Simulation summary

r2SCAN meta-GGA run on NiAs-type IrSn (P63/mmc), at 1.5 GPa finished: atomic volume = 19.3 Å^3/atom; vs measured: IrSn (P63/mmc) at ambient pressure: volume = 19.05 Å³/atom (diffraction)
optB86b-vdW run on LaLuMgO₆Si (R3) finished: atomic volume = 10.7 Å^3/atom
rev-vdW-DF2 run on Pb₃S₂Se₂Sn (Cmmm) finished: atomic volume = 28.6 Å^3/atom
CHGNet 0.3.0 (machine-learned potential) run on titanium dioxide (TiO₂) (Fd3̄m) finished: atomic volume = 24.7 Å^3/atom; vs measured: TiO2 (P42/mnm): volume = 10.39 Å³/atom (300 K, diffraction)
HSE06+D3(BJ) run on TaMo2S5Se (P3m1) finished: atomic volume = 17.4 Å^3/atom
GGA-PBEsol run on BPdTi (P3̄m1) finished: atomic volume = 11.9 Å^3/atom
r2SCAN meta-GGA run on NiO₃Pb (R3̄) finished: atomic volume = 15.3 Å^3/atom
HSE06 hybrid DFT run on Ba₃Nb₂O₉Sr (P3̄m1) finished: atomic volume = 15.6 Å^3/atom; vs measured: Ba3Nb2O9Sr (P63/mmc): volume = 16.33 Å³/atom (diffraction)
SevenNet-0+D3(BJ) (machine-learned potential) run on ordered PtZr₀.₅Ti₀.₅S₂Se₂ (C2/m) finished: atomic volume = 19.7 Å^3/atom
GGA-PBEsol run on ordered Mg₀.₂₅Cd₀.₅Zn₀.₂₅O (P3m1) finished: atomic volume = 13.9 Å^3/atom
r2SCAN meta-GGA run on AgC₂Pd (R3̄m) finished: atomic volume = 12.7 Å^3/atom
GGA-PBEsol run on ordered Hf₀.₇₅Zr₀.₂₅ (Pm3̄m) finished: atomic volume = 21.8 Å^3/atom
MS1 run on NbNi₃ (Pm3̄m) finished: atomic volume = 12.0 Å^3/atom; vs measured: NbNi3 (Pmmn): volume = 12.32 Å³/atom (diffraction)
GGA-PBEsol run on Ca2LaNi (P4mm) finished: atomic volume = 29.4 Å^3/atom
rMS-RPBEl run on ordered AlP₀.₃₇₅As₀.₅Sb₀.₁₂₅ (Pm) finished: atomic volume = 23.2 Å^3/atom
GGA-PBEsol run on C₃Cd₂ (C2/m) finished: atomic volume = 14.6 Å^3/atom
PET-MAD-S 1.6 (machine-learned potential) run on WTa3 (Cmmm) finished: atomic volume = 17.5 Å^3/atom
DFT-LDA run on Co2Si3 (P-3m1) finished: atomic volume = 11.4 Å^3/atom
r²SCAN+D3(BJ)-ATM+SOC run on AgAuN₄Te₂ (P1̄), under uniaxial strain of +1.5% in the [010] direction finished: atomic volume = 26.8 Å^3/atom
HSE06 hybrid DFT run on AgGaMgSe₃ (Cm) finished: atomic volume = 25.6 Å^3/atom
OFR2 run on Ru₂V (Immm), -1.6% (100) biaxial strain finished: atomic volume = 13.2 Å^3/atom
SevenNet-0 (machine-learned potential) run on VB2 (R-3m), -1.6% uniaxial strain along [0001] finished: atomic volume = 8.5 Å^3/atom; vs measured: unstrained VB2 (P6/mmm): volume = 7.82 Å³/atom (diffraction)
GGA-PBEsol run on Ni₂Ta (Fd3̄m) finished: atomic volume = 12.5 Å^3/atom; vs measured: Ni2Ta (I4/mmm): volume = 13.23 Å³/atom (diffraction)
r2SCAN meta-GGA run on Cu₂O₄SiZn (I4̄) finished: atomic volume = 11.1 Å^3/atom